Computed values

compound  space group  system  functional  remark  result  measured
hexagonal iron(II) selenide  P6_3/mmc  with the lattice vectors of MnSe  PBE  -  average nearest-neighbour interatomic distance 2.676 Å; mean bond length between the Fe site and its 6 nearest neighbours 2.676 Å  -
hexagonal ordered In0.5Al0.5N  P-6m2  -  r2SCAN  -  cell volume per atom 13 Å3/atom  -
BaMg2Bi2  P-3m1  -1.2% uniaxial strain along [0001]  LDA  -  cell parameter a 4.827 Å; c-axis length 8.008 Å; density 6.206 g cm⁻³; average nearest-neighbour interatomic distance 3.029 Å; min. Bi–1NN distance 2.915 Å; first-shell Bi bond distance (max.) 2.931 Å  unstrained BaMg2Bi2 (Al2CaSi2 type, P-3m1): density = 5.95 g/cm³ (X-ray density); unstrained BaMg2Bi2 (P-3m1): a = 4.86, c = 8.22 Å (diffraction)
hexagonal GaB5N3P3  P-6m2  external pressure of 1.5 GPa  rev-vdW-DF2  -  orientationally averaged effective hole mass (harmonic average) 0.195 m0  -
hexagonal Rb3Co2Ta3O12  P-62m  -  PBE+U  -  cell parameter a 9.596 Å; c-axis length 3.948 Å  -
NiAs-type IrSn  -  -  revPBE  -  mean density of states in a window of roughly ±0.2 eV centred on E_F 0.417 states/eV per atom; Fermi-surface average of v_F 7.172 10⁵ m/s  -
monoclinic In4Al2P5Sb  Pm  [001] axis strained uniaxially by -4.5%  PBE+D3(BJ)  -  orientationally averaged effective hole mass (harmonic average) 0.198 m0; strain-induced change in total energy 17.05 meV per atom; uniaxial stress σ (positive in tension) -4.745 GPa  -
trigonal ordered SnS1.5Se0.5  P3m1  -  PBE+D3(BJ)  -  Voigt–Reuss–Hill shear modulus 22.66 GPa; VRH Young's modulus 56.21 GPa; C11 120.9 GPa; C12 32.20 GPa; C13 15.03 GPa  -
rhombohedral Ge2BiSbTe5  R3m  external pressure of 3 GPa  PBE  -  calculated band-gap energy 0.0 eV  -
rhombohedral CuAlTi2O6  R3  -2.25% biaxial strain in (0001), no Poisson relaxation  r2SCAN  -  min. optical phonon freq. at Γ (imag. as negative) 108.7 cm⁻¹  -
cubic Ag3Zn  Pm-3m  -  r2SCAN  -  mean density of states in a window of roughly ±0.2 eV centred on E_F 0.253 states/eV per atom; Fermi-surface average of v_F 13.14 10⁵ m/s  -
trigonal Ge3Ta5C5Sn3  P3m1  -  rev-vdW-DF2  -  mean density of states in a window of roughly ±0.4 eV centred on E_F 0.546 states/eV per atom  -
MnRhCoSn  F-43m  at 15 GPa  PBEsol  -  cell volume per atom 13 Å3/atom  -
hexagonal CoNi  P6_3/mmc  -  BLYP  -  net magnetization 1.2 μB/atom  CoNi (alloy, Fm-3m): saturation moment per atom = 1.235 μB (magnetic induction)
rhombohedral Li2TaNbO6  R3  +2.4% biaxial strain in (0001), no Poisson relaxation  PBE  doubtful  electron effective mass 2.92 m0  -
WMoS2Se2  P-6m2  -4.5% biaxial strain in the (0001) plane  GFN1-xTB (tight binding)  -  calculated band-gap energy 1.0 eV  WMoS2Se2 (alloy, P63/mmc): optical gap = 1.74 eV (nanostructure, UV-Vis absorbance)